Crystal & Symmetry & System & Method & Result & experimental value \\
\hline
Cu3Ni2Pt & P-6m2 & - & r²SCAN & lattice parameter a 2.585 Å; cell parameter along the c axis 12.46 Å; theoretical density 11.59 g cm⁻³; mean nearest-neighbour (NN) spacing 2.501 Å; minimum nearest-neighbour distance 2.482 Å & - \\
MgCa2S3 & P-3m1 & - & r²SCAN & lattice parameter a 3.913 Å; cell parameter along the c axis 9.588 Å & - \\
ordered HfS0.8Se1.2 & P-1 & As(S) (site 2 of 2), substitution level 1/8 & r2SCAN+D3(BJ) & lattice parameter a 3.700 Å; unit-cell edge length b 7.056 Å; cell parameter along the c axis 14.18 Å; average bond length at the dopant site (3 nearest neighbors) 2.634 Å; volume change per atom -0.770 % & - \\
Zr3Ir & I-42m & - & r²SCAN & lattice parameter a 10.77 Å; cell parameter along the c axis 5.725 Å; theoretical density 9.323 g cm⁻³; mean nearest-neighbour (NN) spacing 2.761 Å; minimum nearest-neighbour distance 2.734 Å & a = 10.788, c = 5.662 Å (diffraction) \\
ordered Cd0.8Zn0.2S & I-4 & - & HSE & lattice parameter a 9.155 Å; cell parameter along the c axis 5.799 Å; theoretical density 4.614 g cm⁻³; mean nearest-neighbour (NN) spacing 2.452 Å; mean separation ⟨d⟩ between sulfur and its 4 closest neighbors 2.511 Å & - \\
Ni2TiTe3 & P21/m & - & r2SCAN+rVV10 & lattice parameter a 7.334 Å; unit-cell edge length b 3.793 Å; cell parameter along the c axis 10.13 Å & - \\
α′-InAg3 & Pm-3m & Ru(Ag), substitution level 1/24 & r²SCAN & lattice parameter a 4.174 Å; average bond length at the dopant site (12 nearest neighbors) 2.916 Å; volume change per atom -0.800 % & - \\
Pd3Hf5 & P4/mmm & Pt(Pd) (site 1 of 2), substitution level 1/12 & r²SCAN & lattice parameter a 3.269 Å; cell parameter along the c axis 14.29 Å; average bond length at the dopant site (8 nearest neighbors) 2.871 Å; volume change per atom -0.014 % & - \\